First-principles data

With PET-OMAD-S (machine-learned potential), we obtain for the Mo_Nb defect (site 2 of 4) in ordered NbAs₀.₅P₀.₅ (P1, #1) (site fraction 1/12) a substitutional energy of 0.80 eV.
Calculations on nickeline (nickel arsenide) with r²SCAN+rVV10 yield a density of states N(E) averaged over approximately E_F ± 0.2 eV of 0.525 states/eV per atom and a ⟨v_F⟩ of 5.771 10⁵ m/s.
Calculations on the neutral Vac_Li defect in rock-salt lithium chloride (Fm-3m, #225) (Li-rich case, periodic cell with 32 atoms) with SevenNet-0 (machine-learned potential) yield a formation enthalpy of 3.71 eV.
Calculations on GaSr₆N₅ (P6₃/mcm, #193) with r²SCAN yield a lattice constant a of 6.671 angstrom and a unit-cell edge length c of 12.99 angstrom. Experimentally, it has a = 6.667, c = 13 Å (173 K, diffraction).
With PBE, we obtain for the (100) Ni₂CaP₂ surface (I4/mmm, #139) (3.9 Å slab) a density of states N(E) averaged over approximately E_F ± 0.2 eV of 0.301 states/eV per atom.
Calculations on a 2D slab of manganese disulfide (P-1, #2) (number of layers: 1) with r²SCAN+rVV10 yield an ionization energy of 6.09 eV.
Calculations on the (11-20) Sn₂CuAu surface (P-3m1, #164) (6.3 Å slab) with PBEsol yield a density of states N(E) averaged over approximately E_F ± 0.2 eV of 0.561 states/eV per atom.
Calculations on the B_C defect (site 1 of 2) in AlTi₆SiC₄ (P-6m2, #187) (site fraction 1/16) with r²SCAN yield a lattice constant a of 3.076 angstrom, a unit-cell edge length c of 18.17 angstrom, a mean dopant-site bond length (CN = 6) of 2.177 angstrom and a ΔV_atom/V_atom of 0.630 %.
Calculations on the (010) surface of Sc3In2N5 (Immm) (6.9 Å film) with PET-OMAD-S (machine-learned potential) yield a surface energy γ of 1.06 J/m2.
Calculations on the (111) L12 SnPd₃ surface (Pm-3m, #221) (9.3 Å slab) with r²SCAN yield a computed band-gap energy of 0.00 eV.
Calculations on the (110) SnZrSe₄ surface (Imma, #74) (8.2 Å slab) with MS2 (remark: doubtful: it includes the strain energy of another functional's geometry) yield a surface energy γ of 0.31 J/m2.
With rigid-ion Morse (force field), we obtain for Ti₂CoMgO₆ (R3, #146) a bulk modulus of 161 GPa.
With PBEsol, we obtain for V₃NbTa₂N₆ (P31m, #157) a volume per atom of 11.6 A^3/atom.
Calculations on a sheet of WSSe (P-3m1) (4 layers) with PBE+D3(BJ) yield a cleavage energy of 0.57 J/m2.
With LDA, we obtain for a sheet of InSe (R3m) (3 layers) a computed lowest direct bandgap of 0.757 eV. When bulk InSe (rhombohedral, R3m) is measured, the smallest direct gap is 1.35 eV.
With PBE, we obtain for the neutral Cᵢ defect in rock-salt tantalum monocarbide (Ta-rich case, periodic cell with 32 atoms) (remark: doubtful: it includes the strain energy of another functional's geometry) a formation enthalpy of 7.32 eV.
Calculations on the neutral Oᵢ defect in iridium (27-atom simulation cell, with respect to the elemental phases) with SevenNet-l3i5 (machine-learned potential) yield a formation enthalpy of 2.76 eV.
Calculations on a 2D slab of ε-molybdenum(VI) oxide (number of layers: 1) with PBEsol yield an electron effective mass of 0.58 m_e.
With PBE, we obtain for the (11-20) La₂CCl surface (R-3m, #166) (7.6 Å slab) a density of states N(E) averaged over approximately E_F ± 0.2 eV of 0.710 states/eV per atom.
Calculations on a 2D slab of CdCl2-type cobalt(II) chloride (number of layers: 1) with r²SCAN+rVV10 yield a mean distance to the closest neighbouring atom of 2.427 angstrom, a distance between the outermost atomic planes of 2.661 angstrom and a lattice constant a of 3.516 angstrom.
Calculations on the (100) CoRuGeSi surface (P2₁, #4) (4.6 Å slab) with LDA (remark: doubtful) yield an electron work function of 4.81 eV.
Calculations on the (11-20) surface of MgZn4S5 (R3m) (7.8 Å film) with LDA+U yield an ionization energy of 6.58 eV.
With PBEsol, we obtain for the (010) TiHf₂C₃ surface (Cmmm, #65) (6.8 Å slab) a surface energy γ of 1.99 J/m2.
With PBEsol, we obtain for HfTi2 (P-6m2) a density of states N(E) averaged over approximately E_F ± 0.2 eV of 1.034 states/eV per atom.
Calculations on the Hg_In defect (next to 3 Ag, 4 Au and 5 Pd) in In₃Ag₂Au₃Pd₄ (Imm2, #44) (with 16.7% mercury) with r²SCAN yield a density of states N(E) averaged over approximately E_F ± 0.4 eV of 0.312 states/eV per atom.
Calculations on the N_O defect (3-fold site) in Sn₂PbMgO₆ (R3, #146) (site fraction 1/18) with PBEsol yield a computed largest gap near E_F of 0.963 eV and a computed energy separation between the highest filled and lowest empty states of 0.169 eV.
With PET-OMat-S+D3(BJ) (machine-learned potential), we obtain for a 2D slab of SO₆I₂ (C2/c, #15) (2-layer) a cleavage energy of 0.25 J/m2.
With PBE, we obtain for ordered Al₀.₅InGa₀.₅O₃ (R3, #146) a static dielectric constant of 14.9.
Calculations on the Mo_Re defect in ZnReTaMg (F-43m, #216) (site fraction 1/8) with PBEsol yield a density of states N(E) averaged over approximately E_F ± 0.4 eV of 0.572 states/eV per atom.
Calculations on Ni₂FeMn (I-4m2, #119) with PET-OMat-S (machine-learned potential) (remark: not the ground state) yield a volume per atom of 11.0 A^3/atom.
With PBE, we obtain for the (010) surface of Ge2STe (Cm) (6.0 Å film) a mean distance to the closest neighbouring atom of 2.508 angstrom, a film thickness t from the outermost nuclear positions of 4.193 angstrom and a separation of the closest pair of atoms of 2.225 angstrom.
With rVV10, we obtain for Pd₃RbKTe₄ (Fdd2, #43) (remark: doubtful: it includes the strain energy of another functional's geometry) a formation energy per atom of -0.53 eV/atom.